Lu4PdCd [F-43m]
functional: DFT (PBEsol)
calculated band gap: 0.00 eV

Ba3TiO5 [I4/mcm, tetragonal], external pressure of 16 GPa
functional: PET-OMAD-S (machine-learned potential)
volume: 14.8 Å³ per atom

La2PdCuSb4 [P-4m2, tetragonal], (001)-plane biaxial strain: -3%
functional: DFT (PBEsol)
lattice constant a: 4.284 Å
lattice constant c: 10.40 Å
density: 8.133 g/cm³
mean distance to the nearest neighbour: 2.884 Å
shortest distance from Cu to its first shell of neighbours: 2.650 Å
longest distance from Cu to its first shell of neighbours: 2.650 Å

ZrPtS4 [P2/c, monoclinic], external pressure of 2 GPa
functional: r²SCAN+D3(BJ)-ATM
calculated band gap: 0.82 eV

SiSn [P63mc, hexagonal], P63mc configuration 1 prior to optimization
functional: r2SCAN meta-GGA
remark: doubtful: it includes the strain energy of another functional's geometry
energy relative to the R3m structure: 1.93 meV/atom

Ge2SSe, free-standing 2D crystal, biaxial in-plane strain ε = +4.8%
functional: WC
remark: without LO-TO splitting
highest zone-center phonon frequency: 320 cm⁻¹

vacancy-ordered double perovskite Rb2MoCl6
functional: PET-OMat-S (machine-learned potential)
volume: 30.1 Å³ per atom

B2 CoFe [Pm-3m, cubic], external pressure of 7.5 GPa
functional: SCAN
density of states within about 0.2 eV of the Fermi level: 0.414 states/eV per atom
spin polarisation near the Fermi level: -32.61 %
largest spin moment on one atom: 2.963 μB
measured: CoFe (Pm-3m) at ambient pressure: ordered moment = 2.9 μB (for Fe, ordered alloy, neutron diffraction and magnetometer)

SrZrO3 [P4mm, tetragonal], external pressure of 5 GPa
functional: DFT (PBEsol)
density: 5.498 g/cm³
mean distance to the nearest neighbour: 2.144 Å
shortest distance from Zr to another atom: 1.991 Å
measured: SrZrO3 (Pnma) at ambient pressure: density = 5.52 g/cm³ (theoretical (X-ray) density, alternative report)

Zn2SeTe [P3m1, trigonal]
functional: revPBE
remark: doubtful: it includes the strain energy of another functional's geometry
formation energy: -0.56 eV per atom

ThTc2Si2 [I4/mmm, tetragonal], (001)-plane biaxial strain: -0.8%
functional: r2SCAN meta-GGA
remark: without LO-TO splitting
highest zone-center phonon frequency: 387 cm⁻¹

LaBiAl2O6 [P-3m1, trigonal]
functional: DFT (PBEsol)
mean electron effective mass: 0.45 electron masses

SnSiO4 [Cmmm, orthorhombic]
functional: GW (G0W0@LDA)
calculated band gap: 4.28 eV

TaNbC2 [P4/mmm, tetragonal]
functional: r2SCAN meta-GGA
formation energy: -0.72 eV per atom

Bi2Te3 [R-3m, rhombohedral], (0001)-plane biaxial strain: -0.75%
functional: optB86b-vdW
remark: doubtful: the gap is so narrow that the bands may be inverted
hole mass (harmonic mean over directions): 0.057 m_e
measured: unstrained Bi2Te3 (R-3m): hole mass = 0.2 m_e (300 K)

Ba2SnPbO6 [P4/mmm, tetragonal]
functional: DFT (PBE)
formation energy: -1.91 eV per atom

SnGeSeTe [R3m, rhombohedral]
functional: DFT-LDA
remark: without LO-TO splitting
highest zone-center phonon frequency: 170 cm⁻¹

ZrCl4 [P2/c, monoclinic]
functional: r²SCAN+D3(BJ)
volume: 27.4 Å³ per atom
measured: volume = 27.82 Å³/atom (diffraction)

FeCo3S8 [R-3, rhombohedral], (0001)-plane biaxial strain: +1%
functional: DFT (PBE)
volume: 13.9 Å³ per atom

K2Ni2Si2O7 [P-31m, trigonal]
functional: PBE+U
largest spin moment on one atom: 1.810 μB

Y2Sc3InN6 [Cm, monoclinic], (001) plane strained biaxially by -3.6%, remaining dimensions unchanged
functional: SevenNet-0 (machine-learned potential)
energy relative to the unstrained cell: 46.87 meV/atom
mean in-plane stress, positive in tension: -17.48 GPa

CeGdCuO4 [Cmcm]
functional: MACE-MPA-0 (machine-learned potential)
volume: 13.2 Å³ per atom

TaNb4N5 [C2/m, monoclinic], external pressure of 10 GPa
functional: r2SCAN meta-GGA
density of states within about 0.2 eV of the Fermi level: 0.340 states/eV per atom

Ag
functional: EAM (force field)
volume: 17.1 Å³ per atom
measured: volume = 17.06 Å³/atom (diffraction)